compound; space group; observed; functional; bulk modulus [GPa]
In2AsSb; P-4m2, tetragonal; -; PET-MAD-S 1.6 (machine-learned potential); 49
Sc3BBi; Pm-3m, cubic; -; PET-OMat-S (machine-learned potential); 78
LuYO3; P3m1, trigonal; -; PBEsol; 159
niobium monophosphide (NbP); I4_1md, tetragonal; bulk modulus = 207 GPa (synchrotron XRD in a diamond anvil cell); PBEsol; 203
wurtzite zinc monosulfide; P6_3mc, hexagonal; bulk modulus = 76.4 GPa (single crystal); PBE+D3(BJ); 76
CdZn3Se3Te; Pmm2, orthorhombic; -; Stillinger-Weber (force field); 67
CdZnSc4O8; F-43m, cubic; -; SevenNet-0 (machine-learned potential); 139
InGaSb2; P3m1, trigonal; -; SevenNet-l3i5 (machine-learned potential); 35